Simulation summary

KV4O10 [Cmcm]; LDA (remark: the same as without the splitting, since it is a metal in LDA); highest zone-center phonon frequency with LO-TO splitting: 1071 cm^-1
Ag2MoI4O14 [No. 15]; vdW-DF3-opt2; length of lattice vector a: 12.315 Å; unit-cell parameter b: 5.669 Å; lattice parameter c: 17.378 Å; β: 98.83 deg
orthorhombic perovskite NaMnF3; GGA-PBE; atomic volume: 13 Å³/atom [measured: volume = 12.76 Å³/atom (diffraction)]
α-BiB3O6 [No. 5]; HSE06+D3, Reuss's bound, as under hydrostatic pressure; bulk modulus: 29 GPa [measured: bulk modulus = 38 GPa (high-pressure powder XRD)]